formula, symmetry, system, theory, remark, result, experiment
rhombohedral NbKO3, R3m, "+2% uniaxial strain along [11-20], other dimensions held", mBJ, -, theoretical energy band gap 2.97 eV, -
CSi4, C2/m, -, DFT (PBEsol), -, average distance from the C site to its 4 nearest neighbors 1.898 Å, -
NiRu, P4/mmm, on the lattice of NiFe, AM05+SOC, -, density of electronic states g(E) within roughly 0.2 eV on either side of the Fermi level 1.165 states/eV per atom; maximum local spin moment 0.000 μB, -
Sn3Si5, P3m1, -, GFN1-xTB (tight binding), without LO-TO splitting, ω_max(Γ) 444 1/cm, -
Ta3NbO10, Pm, -2.4% biaxial strain in the (001) plane, DFT (PBEsol), -, lattice parameter a 6.631 Å; length of lattice vector b 3.769 Å; cell length c 7.741 Å; theoretical density 6.990 g/cm3; mean distance to the closest neighbouring atom 1.904 Å; d_min(O–first shell) 1.848 Å, -
TcAuAgCl6, R3, -, r2SCAN+SOC, -, theoretical energy band gap 0.00 eV, -
Al2AsSb, R3m, +1% uniaxial strain along [11-20], GLLB-SC, -, theoretical energy band gap 1.07 eV, -
Ag, Im-3m, -, SCC-DFTB (tight binding), -, volume per atom 19.3 Å³/atom, Ag (Fm-3m): volume = 16.87 Å³/atom (diffraction)
SnBaO2, P4mm, on the lattice of PbSnO2, DFT-LDA, -, theoretical minimum direct band gap 1.582 eV, -
Pt4Cu3CaO12, Im-3, -, WC, doubtful: it includes the strain energy of another functional's geometry, heat of formation -0.86 eV per atom, -
SnPbSc2O6, R3, -, DFT (PBEsol), -, volume per atom 13.0 Å³/atom, -
FeNi3, R-3m, -, PET-OMat-S (machine-learned potential), -, volume per atom 11.0 Å³/atom, FeNi3 (Pm-3m): volume = 11.14 Å³/atom (diffraction)
AlBN2, P3m1, -, GW (G0W0@PBEsol), -, theoretical energy band gap 5.61 eV, -
Al3Ga5Se8, P3m1, -, r2SCAN+rVV10, doubtful: it includes the strain energy of another functional's geometry, heat of formation -0.74 eV per atom, -
Pt2MnCa7O12, R32, -, PBE+U, -, maximum local spin moment 4.580 μB, -
rutile GeO2, P42/mnm, "+1% biaxial strain in the (001) plane, other dimensions held", PBE+D3(BJ)-ATM, -, hole effective mass (harmonic mean over directions) 1.352 m_0; E(ε) − E(0) 2.481 meV/atom; mean in-plane stress (negative in compression) 4.012 GPa, -
Na2H, P-3m1, -, DFT (r2SCAN), -, volume per atom 21.0 Å³/atom, -
SnMg3Ge2Si2N8, P1, -, mBJ, -, hole effective mass (harmonic mean over directions) 2.105 m_0, -
Fe2LiNaP2, P4mm, +0.5% biaxial strain in the (001) plane, DFT (PBEsol), -, theoretical energy band gap 0.00 eV, -
rutile WO2, P42/mnm, -, PW91, without LO-TO splitting, ω_max(Γ) 714 1/cm, -
calcite-type AlBO3, -, "+3% biaxial strain in the (0001) plane, other dimensions held", DFT (PBEsol), -, mean distance to the closest neighbouring atom 1.515 Å; d_min(Al–first shell) 1.975 Å; longest Al bond length in the first coordination shell 1.975 Å, -
Si4GeSn3, Cm, "+2.4% biaxial strain in the (001) plane, other dimensions held", DFT (PBE), -, density of electronic states g(E) within roughly 0.2 eV on either side of the Fermi level 0.038 states/eV per atom; E(ε) − E(0) 11.80 meV/atom; mean in-plane stress (negative in compression) 2.880 GPa, -
IrSi, Pm-3m, on the lattice of CoSi, DFT (PBE), without LO-TO splitting, ω_max(Γ) 368 1/cm, -
GaSnSbSe4, -, atomically thin sheet, hybrid DFT (HSE06), -, theoretical energy band gap 0.67 eV, -
NbTaN2, P-6m2, +2.4% uniaxial strain along [1-100], MACE-MPA-0 (machine-learned potential), -, volume per atom 11.0 Å³/atom, -
hexagonal AlYO3, P63/mmc, -, PBE0, -, theoretical minimum direct band gap 6.446 eV, -
MoWHf2Si8, Cmm2, on the lattice of Ta2WMoSi8, DFT (PBEsol), -, density of electronic states g(E) within roughly 0.4 eV on either side of the Fermi level 0.372 states/eV per atom, -
Ga4InN5, R3m, -, DFT-LDA, -, volume per atom 11.9 Å³/atom, -
rock-salt ScN, Fm-3m, -, DFT (r2SCAN), -, Hill shear modulus 168.6 GPa; modulus of elasticity (Hill average) 400.4 GPa; elastic stiffness c11 419.3 GPa; elastic stiffness c12 110.5 GPa; elastic stiffness c44 178.8 GPa, -
Ge4SSe7, C2, +1% biaxial strain in the (010) plane, r2SCAN+D3(BJ), -, theoretical minimum direct band gap 2.306 eV, -
Sn8AuCo, C222, -1% uniaxial strain along [100], DFT (PBEsol), -, density of electronic states g(E) within roughly 0.2 eV on either side of the Fermi level 0.390 states/eV per atom; E(ε) − E(0) 0.810 meV/atom; uniaxial tensile stress (negative in compression) -1.016 GPa, -
Al3ScB2N6, P3m1, at 16 GPa, hybrid DFT (HSE06), -, theoretical energy band gap 3.70 eV, -